perovskite rubidium manganese fluoride (space group Pm3̄m, no. 221) by r2SCAN0 => calculated E_gap 6.8 eV
nickel indium sulfide thiospinel, -0.75% [111] uniaxial strain by SevenNet-0 (machine-learned potential) => atomic volume 21 Å3/atom
Ni-Cu-Sn compound Ni₃Cu₃Sn₂ (space group Pm, no. 6) by PET-OMat-S (machine-learned potential) => formation energy from the elements -0.1 eV/atom
Ni-W compound NiW₂ (space group Fm3̄m, no. 225) by DFT (PBEsol) => formation energy from the elements 0.8 eV/atom
ordered Cd₀.₅Zn₀.₅S (space group P4̄m2, no. 115), -1% [110] uniaxial strain by DFT-LDA => static εr 9
Ni3Sn2Bi2 (space group C2/m), -3% biaxial strain in the (010) plane by DFT (PBEsol) => unit-cell edge length a 12.03 Å, b-axis lattice constant 4.210 Å, cell length c 5.289 Å, density 10.75 g/cc, mean nearest-neighbour distance 2.606 Å, minimum first-shell distance around Bi 2.538 Å
tetragonal hafnium dihydride by SevenNet-l3i5 (machine-learned potential) => atomic volume 9 Å3/atom [experimental value: volume 8.77 Å³/atom (diffraction)]
Cu₃SSe₂ (space group Cmcm, no. 63) by MACE-MPA-0 (machine-learned potential) => bulk modulus 68 GPa
wurtzite gallium phosphide, +0.8% [112̄0] uniaxial strain by DFT (PBE) => calculated E_gap 1.2 eV [experimental value: GaP (P63mc): band gap 2.19 eV (nanostructure, film, 10 K, photoluminescence excitation)]
tetragonal strontium hafnate (space group I4/mcm, no. 140) by DFT (PBE) => atomic volume 14 Å3/atom
cubic perovskite barium zirconate, +2.4% [111] uniaxial strain by revPBE => atomic volume 16 Å3/atom [experimental value: unstrained BaZrO3 (Pm-3m): volume 14.73 Å³/atom (diffraction)]
In₄PBi₃ (space group Amm2, no. 38) by DFT-LDA => cell length c 8.840 Å, density 8.825 g/cc, mean nearest-neighbour distance 2.865 Å, minimum first-shell distance around P 2.675 Å
YBe₂N₂Cl (space group P6̄m2, no. 187) by r2SCAN meta-GGA => average electron effective mass 1.11 m_0
SnTeO₄ (space group Cmmm, no. 65) by DFT (PBE) (remark: doubtful: it includes the strain energy of another functional's geometry) => formation energy from the elements -1.2 eV/atom
Ga₆SbBi₅ (space group Pmm2, no. 25) by DFT-LDA (remark: doubtful: it includes the strain energy of another functional's geometry) => formation energy from the elements 0.0 eV/atom
ordered Ge₀.₅Sn₀.₅O₂ (space group Cmmm, no. 65), same cell size and shape as HfSnO₄ by HSE06 hybrid DFT => calculated E_gap 0.9 eV
tungsten platinum telluride (WPtTe₄) (space group P2/m, no. 10) by rVV10 => formation energy from the elements 0.0 eV/atom
1T-hafnium disulfide (space group P3̄m1, no. 164) by DFT-LDA => calculated minimum direct energy gap 1.575 eV
ordered Ge₂.₅Si₀.₅N₄ (space group Pm, no. 6) by DFT (PBE) => lowest optical-branch frequency at the BZ center (negative for an imaginary mode) 108.5 cm⁻¹, average electronic part of the relative permittivity 5.055
t-zirconia, biaxially strained by +1% in the (110) plane by DFT (PBEsol) => strain along the (110) plane normal -0.419 %
Cu2Zn (space group I4/mmm), on the lattice of Ag2Zn by DFT (PBE) (remark: doubtful) => mean nearest-neighbour distance 2.793 Å
niobium platinum selenide (NbPtSe₄) (space group P2/m, no. 10) by PBE+D3(BJ) => formation energy from the elements -0.4 eV/atom
HfZrMo2Si2 (space group Pmc21), +1.6% biaxial strain in the (001) plane by DFT-LDA => density of states within about 0.4 eV of the Fermi energy 0.500 states/eV per atom
Mn2NiP2O8 (space group P21/c) by r2SCAN meta-GGA => maximum spin magnetic moment on a single atom 4.570 Bohr magnetons
cobalt nickel silicide (Co₃NiSi₄) (space group R3, no. 146), -4.5% [11̄00] uniaxial strain by MACE-MPA-0 (machine-learned potential) => atomic volume 11 Å3/atom
orthorhombic SiS2 (space group Ibam), +2.4% biaxial strain in the (001) plane, other dimensions held by r2SCAN+D4 => static εr 5
nickel palladium silicide (NiPdSi₂) (space group Pmn2₁, no. 31) by MACE-MPA-0 (machine-learned potential) => formation energy from the elements -0.5 eV/atom
indium gallium aluminum phosphide (In₂Ga₂AlP₅) (space group R3m, no. 160) by DFT (PBEsol) => calculated E_gap 0.9 eV
PtFe (space group Pm-3m) by DFT (PBE) (remark: not the ground state) => formation energy from the elements -0.1 eV/atom [experimental value: PtFe (P4/mmm): formation enthalpy -45.9 kJ/mol (give or take 0.02)]
CoAl4 (space group I4/m), +1.6% uniaxial strain along [001] by DFT (PBEsol) => unit-cell edge length a 6.041 Å, cell length c 3.831 Å, density 3.963 g/cc, mean nearest-neighbour distance 2.644 Å, minimum first-shell distance around Al 2.637 Å, longest Al–X distance (X = first-shell neighbor) 2.785 Å
Zn2SiGeP4 (space group Pc) by DFT (PBEsol) => atomic volume 19 Å3/atom
TiSSe, two-dimensional crystal by DFT (PBEsol) => density of states within about 0.2 eV of the Fermi energy 0.267 states/eV per atom